Computed values

crystal, symmetry, system, theory, remark, result, measured
Al3TaW2, Cmmm, -, HSE, -, elastic Debye temperature 367.0 K, -
CoRh3Si8, Pm-3m, -, GGA-PBEsol, -, bulk modulus 171 GPa, -
Ba3NiO4, R-3c, -2.4% uniaxial strain along [11-20], rigid-ion Morse (force field), -, lowest optical phonon at the zone centre (negative if imaginary) 34.53 cm⁻¹, -
HfAgInSn, Pmmm, -, GGA-PBEsol, -, bulk modulus 101 GPa, -
ordered SnS1.5Te0.5, P-3m1, "biaxial ε∥ = +0.5%, (0001) plane", rVV10, -, "energy relative to the unstrained cell 0.410 meV/atom; mean in-plane stress, positive in tension 0.495 GPa", -
χ-Co3W, -, -, HSE, doubtful, volume 12 Å³/atom, volume = 11.69 Å³/atom (diffraction)
OsFrF6, R-3m, "biaxial ε∥ = -1%, (10-10) plane", r2SCANh, -, "largest spin moment on one atom 1.707 μB; energy relative to the unstrained cell 0.384 meV/atom; mean in-plane stress, positive in tension -0.326 GPa", -
Al2MgGeN4, I-42m, -, M11-L, -, mean electron effective mass 0.31 m_e, -
KB2BiO6, R-3, -, SevenNet-l3i5 (machine-learned potential), -, elastic constant C44 16.42 GPa; Poisson's ratio (Hill average) 0.264; longitudinal speed of sound in a polycrystal 4.266 km/s; transverse speed of sound in a polycrystal 2.416 km/s; elastic Debye temperature 330.3 K, -
zinc blende gallium(III) antimonide, F-43m, -, BLYP, -, volume 32 Å³/atom, -
Zn2InN, R-3m, -, SevenNet-l3i5 (machine-learned potential), -, elastic constant C44 4.93 GPa; Poisson's ratio (Hill average) 0.408; longitudinal speed of sound in a polycrystal 3.370 km/s; transverse speed of sound in a polycrystal 1.330 km/s; elastic Debye temperature 177.9 K, -
chalcopyrite ZnGeAs2, I-42d, +1.2% biaxial strain in the (001) plane, r²SCAN, -, lowest optical phonon at the zone centre (negative if imaginary) 75.28 cm⁻¹, -